Computed values

DFT-PBEsol predicts that OsSi (osmium monosilicide) [P6_3/mmc] (initial structure: wurtzite) has a mass density of 10.54 g cm⁻³, a mean distance to the closest neighbouring atom of 2.347 angstrom, a unit-cell edge length a of 4.065 angstrom, a lattice constant c of 4.807 angstrom and a shortest interatomic distance involving Os of 2.347 angstrom. Experimentally, OsSi (FeSi type, P213) has a density of 13.71 g/cm³.
DFT-PBEsol predicts that ZrTiSe4 [I-4m2] has a mass density of 5.350 g cm⁻³, a mean distance to the closest neighbouring atom of 2.559 angstrom, a unit-cell edge length a of 5.184 angstrom, a lattice constant c of 10.51 angstrom and an average distance from the Se site to its 3 nearest neighbors of 2.590 angstrom.
DFT-PBEsol predicts that Na3As-type sodium antimonide has a mass density of 2.732 g cm⁻³, a mean distance to the closest neighbouring atom of 3.109 angstrom, a unit-cell edge length a of 5.318 angstrom, a lattice constant c of 9.464 angstrom and an average distance from the Sb site to its 11 nearest neighbors of 3.294 angstrom. Experimentally, Na3Sb (P63/mmc) has a density of 2.67 g/cm³ (hexagonal, calculated density) and a = 5.355, c = 9.496 Å (Na3As type).
DFT-PBEsol predicts that CoIrFe2 [Cmmm] has a mass density of 12.58 g cm⁻³, a mean distance to the closest neighbouring atom of 2.429 angstrom, a unit-cell edge length a of 5.745 angstrom, a lattice constant c of 2.786 angstrom and an average distance from the Ir site to its 14 nearest neighbors of 2.692 angstrom.
DFT-PBE gives Al2RhRu [Fm-3m] a mass density of 7.949 g cm⁻³, a mean distance to the closest neighbouring atom of 2.596 angstrom, a unit-cell edge length a of 5.996 angstrom and an average distance from the Rh site to its 8 nearest neighbors of 2.596 angstrom.
DFT (LDA) predicts that VHf2NbO8 [Cmm2] has a mass density of 7.671 g cm⁻³, a mean distance to the closest neighbouring atom of 1.982 angstrom, a unit-cell edge length a of 6.629 angstrom, a b-axis lattice constant of 6.661 angstrom, a lattice constant c of 6.166 angstrom and an average distance from the V site to its 6 nearest neighbors of 1.978 angstrom.
DFT-PBE predicts that CoIrSi4 [R-3m] has a mass density of 7.087 g cm⁻³, a mean distance to the closest neighbouring atom of 2.334 angstrom, a unit-cell edge length a of 3.885 angstrom, a lattice constant c of 19.55 angstrom and an average distance from the Ir site to its 8 nearest neighbors of 2.466 angstrom.
rev-vdW-DF2 predicts that Ge2Al2O5 [P-3m1] has a mass density of 4.612 g cm⁻³, a mean distance to the closest neighbouring atom of 2.068 angstrom, a unit-cell edge length a of 2.988 angstrom, a lattice constant c of 13.00 angstrom and an average distance from the Al site to its 3 nearest neighbors of 1.841 angstrom.
DFT (LDA) gives Y6AlC2Pb [P4/mmm] a mass density of 5.936 g cm⁻³, a mean distance to the closest neighbouring atom of 2.595 angstrom, a unit-cell edge length a of 4.802 angstrom, a lattice constant c of 9.606 angstrom and an average distance from the Al site to its 12 nearest neighbors of 3.368 angstrom.
DFT-PBE predicts that MnP-type palladium monosilicide [Pnma] has a mass density of 7.422 g cm⁻³, a mean distance to the closest neighbouring atom of 2.457 angstrom, a unit-cell edge length a of 5.618 angstrom, a b-axis lattice constant of 3.459 angstrom, a lattice constant c of 6.194 angstrom and an average distance from the Pd site to its 6 nearest neighbors of 2.530 angstrom. In experiments on it, the density is 7.69 g/cm³ and a = 5.65, b = 3.4, c = 6.15 Å (powder, X-ray diffraction, on the paper's own axes).
DFT-PBE predicts that BiPb2ScO6 [Fm-3m] has a mass density of 8.705 g cm⁻³, a mean distance to the closest neighbouring atom of 2.258 angstrom, a unit-cell edge length a of 8.355 angstrom and an average distance from the Bi site to its 6 nearest neighbors of 2.095 angstrom.
DFT-PBEsol predicts that CoAs (cobalt arsenide) [P6_3/mmc] has a mass density of 8.375 g cm⁻³, a mean distance to the closest neighbouring atom of 2.379 angstrom, a unit-cell edge length a of 3.519 angstrom, a lattice constant c of 4.948 angstrom and an average distance from the Co site to its 8 nearest neighbors of 2.403 angstrom. Experiment gives CoAs (Pnma) a density of 8.22 g/cm³ (300 K).
DFT (r2SCAN) gives Hf3WCN3 [P4mm] a mass density of 14.08 g cm⁻³, a mean distance to the closest neighbouring atom of 2.181 angstrom, a unit-cell edge length a of 3.182 angstrom, a lattice constant c of 9.012 angstrom and an average distance from the W site to its 6 nearest neighbors of 2.260 angstrom.
DFT-PBE predicts that Co [Fm-3m] (remark: doubtful) has a mass density of 9.515 g cm⁻³, a mean distance to the closest neighbouring atom of 2.441 angstrom, a unit-cell edge length a of 3.452 angstrom and an average distance from the Co site to its 12 nearest neighbors of 2.441 angstrom. In experiments on it, the density is 8.8 g/cm³ (fcc, 298 K) and a = 3.544 Å (β, face-centered cubic, powder, 291 K, annealed at 793-823 K and quenched, X-ray diffraction).
PBE+D3(BJ) predicts that VWS4 [P-3m1] has a mass density of 5.929 g cm⁻³, a mean distance to the closest neighbouring atom of 2.373 angstrom, a unit-cell edge length a of 3.147 angstrom, a lattice constant c of 23.71 angstrom and an average distance from the W site to its 6 nearest neighbors of 2.405 angstrom.
DFT-PBE predicts that Sn3STe2 [P-3m1] (P-3m1 ordering, 17% unlike pairs) has a mass density of 5.931 g cm⁻³, a mean distance to the closest neighbouring atom of 3.089 angstrom, a unit-cell edge length a of 4.400 angstrom and a lattice constant c of 21.49 angstrom.